First-principles data

r2SCAN meta-GGA gives CdSbO2I in P21/m a heat of formation of -1.22 eV/atom. TASK gives Ge$_{2}$BiInSe$_{5}$ in Cm, monoclinic a harmonic average of the effective mass of holes over crystal directions of 0.205 m_0. HSE06 hybrid DFT gives InNiAu$_{2}$ in I-4m2, tetragonal (lattice parameters set to Au$_{2}$AgIn values) a magnetic moment per atom of 0.24 Bohr magnetons per atom. PBEsol+DMFT gives hcp vanadium a maximum long-time d-shell magnetic moment in the paramagnetic phase of 0.349 Bohr magnetons, a largest instantaneous d-electron local moment of 1.944 Bohr magnetons and a quasiparticle mass enhancement of 1.375. DFT (PBEsol) gives Zn$_{2}$AgAu$_{2}$Ca in P-3m1, trigonal (-2% biaxial strain parallel to (0001)) (remark: without LO-TO splitting) a highest Γ-point phonon frequency of 202 cm⁻¹. HSE06 hybrid DFT gives AlGaAgCuO$_{4}$ in I-4, tetragonal a heat of formation of -1.61 eV/atom. DFT (PBEsol) predicts that Al$_{2}$GaYN$_{4}$ in Pmm2, orthorhombic ([010] axis strained by +3.6%, remaining dimensions unchanged) has a static k value of 11.8. SevenNet-l3i5 (machine-learned potential) gives SnMg$_{2}$Ge$_{2}$O$_{8}$ in C2/m, monoclinic (remark: doubtful: the cell and its end members may not have kept one structure) a ΔE$_{mix}$ vs. C2/m Mg$_{2}$Ge$_{3}$O$_{8}$ and C2/m Mg$_{2}$Sn$_{3}$O$_{8}$ of 17.09 meV/atom. DFT (PBEsol) predicts that ScLiK$_{2}$I$_{2}$Br$_{4}$ in I4/m, tetragonal has a wavenumber of the lowest-lying optical phonon at the Brillouin zone centre (negative if imaginary) of 15.04 cm⁻¹, an average high-frequency dielectric constant of 3.891, a mean long-wavelength refractive index of 1.972 and a birefringence Δn (n$_{e}$ − n$_{o}$) of 0.053. AM05 predicts that SnZnCu$_{2}$SeTe$_{3}$ in Cm, monoclinic has a mean density of states in a window of roughly ±0.2 eV centred on E$_{F}$ of 0.089 states/eV per atom. PET-OMat-S (machine-learned potential) predicts that dititanium nitride in P-31m, trigonal has a heat of formation of -1.33 eV/atom. In experiments on Ti2N (P42/mnm), the formation enthalpy is -397.4 kJ/mol, or -1.373 eV/atom (handbook value quoted as experimental). r2SCAN meta-GGA predicts that CdLiKS$_{2}$ in P3m1, trigonal has a volume of 23.3 Å³ per atom. DFT (PBEsol) predicts that cubic perovskite FeBaO$_{3}$ (P = 1.5 GPa) (remark: without LO-TO splitting) has a highest Γ-point phonon frequency of 455 cm⁻¹. r2SCAN meta-GGA predicts that In$_{4}$NP$_{2}$As in R3m, rhombohedral (P = 8 GPa) has a volume of 21.7 Å³ per atom. r2SCAN meta-GGA predicts that HgZnGe$_{2}$O$_{6}$ in R3, rhombohedral has a harmonic average of the effective mass of holes over crystal directions of 1.520 m_0. r2SCAN meta-GGA gives InAlSb2 in P3m1 a wavenumber of the lowest-lying optical phonon at the Brillouin zone centre (negative if imaginary) of 40.19 cm⁻¹, a Tr(κ$_{L}$)/3 at 300 K of 16.73 W/m·K, a phonon thermal conductivity perpendicular to the c-axis at 300 K of 18.39 W/m·K, a κ$_{L}$,c(300 K) of 13.41 W/m·K and a directionally averaged lattice thermal conductivity at 300 K without isotope scattering of 16.93 W/m·K.